Q: What does r²SCAN give for LiMgP in P4/nmm?
A: The net magnetization is 0.00 μ_B/atom.

Q: What does r²SCAN+rVV10 give for magnesium tungstate (MgWO₄) in C2/m?
A: The ΔHf is -2.65 eV/atom.
Experiment gives MgWO4 (monoclinic, P2/c) a formation enthalpy of -1515.9 kJ/mol (298.15 K).

Q: What does r²SCAN give for BaCu2SnS4 in P3121?
A: The ρ_calc is 4.58 g/cm3, the energy above the lowest-energy combination of other phases is -14 meV/atom and the cohesive energy (E_coh) is 4.08 eV/atom.
Experimentally, BaCu2SnS4 (trigonal, P31) has a density of 4.574 g/cm³ (single crystal, calculated from X-ray cell).

Q: What does DD-r²SCANH with spin-orbit coupling give for Br₂Rb in I4/mmm?
A: The energy by which the lowest direct gap exceeds the band gap with the DD-r2SCANH functional is 0.02 eV.

Q: What does r²SCAN, from the optical spectrum give for Ba₂K₂Pt in P6₃/mmc (wavelength: 633, thickness: 10)?
A: The plasma frequency of the Drude term is 2.73 eV.

Task: estimate the linear response in PBEsol result for KMg2Hg2 in I4/mmm.
Answer: EPC constant λ 0.47

Q: What does HSE give for LiNO₂ in Imm2?
A: The calculated direct gap Eg^dir is 4.18 eV.

Task: estimate the r²SCAN result for 2H-tungsten diselenide.
Answer: calculated direct gap Eg^dir 1.58 eV
When it is measured, the smallest direct gap is 1.71 eV (2H, 77 K, A exciton transition energy, exciton binding not added).

Q: What does r²SCAN+rVV10 give for germanium telluride (GeTe) in R-3m?
A: The calculated band gap Eg is 0.00 eV.
Experimentally, GeTe (distorted rock salt, R3m) has a band gap of 0.6 eV.

Task: estimate the r²SCAN result for Cs₂Se₂Te in Cmc2₁.
Answer: ε∞ (r2SCAN) 5.69

Q: What does r²SCAN give for BaInMg₃ in I4mm?
A: The ρ_calc is 3.48 g/cm3, the energy above the lowest-energy combination of other phases is 62 meV/atom, the cohesive energy (E_coh) is 2.12 eV/atom and the electronic density of states at the Fermi level N(EF) is 0.57 per eV per atom.

Q: What does DD-r²SCANH with spin-orbit coupling give for CaCl2-type CaBr2 in Pnnm?
A: The energy by which the lowest direct gap exceeds the band gap with the DD-r2SCANH functional is 0.00 eV.